First-principles data

Within PBE0, ZnTlGaO4 (R3m) (fixed ZnTlAlO4 cell) is found to have a calculated smallest direct gap of 2.616 eV. Mg3PAs (Pmm2) was studied in DFT-PBEsol, where its volume equals 22.7 Å³ per atom. Within PBE0@PBE, YNbN2S (P-6m2) (+0.5% uniaxial strain parallel to [0001]) is found to have a calculated band gap of 1.77 eV. Within optB88-vdW, TaMo3S8 (P-6m2) is found to have a calculated band gap of 0.00 eV. MgMnC2O6 (R-3) was studied in DFT-PBEsol, where its volume equals 9.7 Å³ per atom. Within MACE-MPA-0 (machine-learned potential), BaSr2Sn3O9 (Cmmm) is found to have an energy of formation of -2.34 eV per atom. Sn3GeO8 (Immm) (-1.5% uniaxial strain parallel to [010]) was studied in rigid-ion Morse (force field), where its energy relative to the unstrained cell equals 2.959 meV/atom and its uniaxial stress, positive in tension equals -5.666 GPa. A sheet of GeS2 (+1.5% uniaxial strain in its plane, at right angles to a shortest lattice vector) was studied in DFT-r2SCAN, where its calculated smallest direct gap equals 2.014 eV. wurtzite GaAs (P63mc) (+2.4% uniaxial strain along [11-20]) was studied in PET-OMAD-S (machine-learned potential) (remark: without LO-TO splitting), where its top optical phonon equals 252 cm⁻¹. In the lab, GaAs (P63mc) shows a highest zone-centre phonon of 267 cm⁻¹ (nanostructure, Raman scattering at room temperature). Within BLYP, CoNi7Al8 (Pmmm) is found to have a net moment of 0.03 μB per atom. HfGeO4 (P-4m2) (pressurized to 16 GPa) was studied in DFT-PBE, where its lattice constant a equals 3.390 Å, its lattice constant c equals 5.224 Å, its density equals 8.715 g/cm³, its mean distance to the nearest neighbour equals 1.934 Å, its shortest distance from Ge to its first shell of neighbours equals 1.903 Å and its longest distance from Ge to its first shell of neighbours equals 1.903 Å. Within DFT-PBEsol, K2ClBr (C2/m) (under +6.75% shear between [100] and [010]) is found to have a mean electron mass of 0.40 electron masses. Within DFT-PBE, Sn3PO4F3 (R3) (under biaxial strain of -0.5% in the (0001) plane) (remark: doubtful) is found to have a hole mass (harmonic mean over directions) of 3.765 m_e. Hf3Mo2N5 (R-3m) was studied in DFT-PBEsol, where its density equals 12.33 g/cm³, its mean distance to the nearest neighbour equals 2.199 Å, its lattice constant a equals 3.142 Å, its lattice constant c equals 37.67 Å and its mean distance from the Hf site to its 6 nearest neighbours equals 2.208 Å. Within TPSS, Sn2Si6C5Ge3 (P3m1) (under +3% shear between [1-100] and [0001]) is found to have a density of states within about 0.4 eV of the Fermi level of 0.171 states/eV per atom. Within PET-MAD-S 1.6 (machine-learned potential), MgTe3 (P-421m) (under biaxial strain of -2% in the (001) plane) (remark: without LO-TO splitting) is found to have a top optical phonon of 254 cm⁻¹. LiBe2SiGe (P4/nmm) (under biaxial strain of -0.5% in the (001) plane) was studied in DFT (LDA) (remark: doubtful), where its density of states within about 0.2 eV of the Fermi level equals 0.199 states/eV per atom. Within PET-OMat-S (machine-learned potential), PbMgSSe (P4/mmm) is found to have a volume of 24.6 Å³ per atom. La2O2Se (P-3m1) (under biaxial strain of +0.5% in the (10-10) plane) was studied in PET-OMAD-S (machine-learned potential), where its volume equals 20.5 Å³ per atom. Experiment gives unstrained La2O2Se (P-3m1) a volume of 20.44 Å³/atom (diffraction). Within PET-OMat-S (machine-learned potential), WTa7 (P2/m) is found to have a bulk modulus of 195 GPa. Within HSE06@PBE, 4H-ZnS (biaxially strained by +3.6% in the (0001) plane, cell otherwise fixed) is found to have a calculated band gap of 2.77 eV. In experiments on unstrained ZnS (4H, P63mc), the band gap is 3.85 eV. Within DFT-PBEsol, LiVF3 (R-3) is found to have an energy of formation of -2.64 eV per atom. Within GFN1-xTB (tight binding), ZrSi5N8 (I-4) is found to have a bulk modulus of 194 GPa. Within revPBE, VFeO3 (R3) (fixed CrFeO3 cell) is found to have a density of states within about 0.2 eV of the Fermi level of 0.872 states/eV per atom and a largest spin moment on one atom of 3.593 μB.